Task: estimate the DFT-r2SCAN result for a (100)-oriented surface of orthorhombic Co-Pt-Ni compound Co$_3$Pt$_3$Ni$_2$ [Immm] (3.6 Å thick film).
Answer: work function 4.90 eV

Q: What does PET-OMat-S (machine-learned potential) give for damiaoite (PtIn$_2$)?
A: The volume is 22.5 Å³/atom.
When it is measured, the volume is 21.48 Å³/atom (diffraction).

Q: What does optB88-vdW give for tetragonal Mg-Ti-Ni compound MgTi$_2$Ni$_3$ [P4/mmm]?
A: The density of states within about 0.4 eV of the Fermi level is 0.981 states/eV per atom.

Task: estimate the optPBE-vdW result for a neutral N interstitial in Hf2MoGa5 [I4/mmm] (32-atom cell, from the pure elements) (remark: doubtful: it includes the strain energy of another functional's geometry).
Answer: formation energy 0.26 eV

Task: estimate the rMS-RPBEl result for the (11-20) surface of Ga3AlP2Sb2 [P3m1] (10.2 Å film).
Answer: ionization potential 4.77 eV

Task: estimate the DFT-r2SCAN result for orthorhombic CsPbIBr$_2$ (cesium lead iodide dibromide) [Pmn2$_1$].
Answer: volume 41.4 Å³/atom

Q: What does DFT-HSE06 give for Cs3RbAu4O4 [Imm2]?
A: The mean distance from Cs to its 4 nearest neighbours is 3.070 Å.

Task: estimate the PET-OMAD-S (machine-learned potential) result for Y3PdPtCd4 [Cm].
Answer: bulk modulus 73 GPa

Task: estimate the DFT-HSE06 result for monoclinic MnNiSe$_3$S [Cm] (remark: doubtful).
Answer: calculated band gap 0.00 eV

Task: estimate the DFT-r2SCAN result for a (010)-oriented surface of monoclinic La-Ni-Au compound La$_2$NiAu$_2$ [C2/m] (6.0 Å thick film).
Answer: density of states within about 0.2 eV of the Fermi level 0.757 states/eV per atom

Q: What does rev-vdW-DF2 give for the point defect Sc$_\text{Ta}$ in monoclinic TaTe$_4$ (tantalum tetratelluride) [C2/c] (substituted fraction x = 1/6) (remark: doubtful: it includes the strain energy of another functional's geometry)?
A: The substitution energy is -2.31 eV.

Task: estimate the r²SCAN+rVV10 result for Pb substituting for K in RbKZnGe [Amm2] (1 in 8) (remark: doubtful: the moment doesn't fit the electron count, so bands are partly filled on this k-mesh).
Answer: net spin moment of the cell 0.525 μB and largest spin moment on one atom 0.176 μB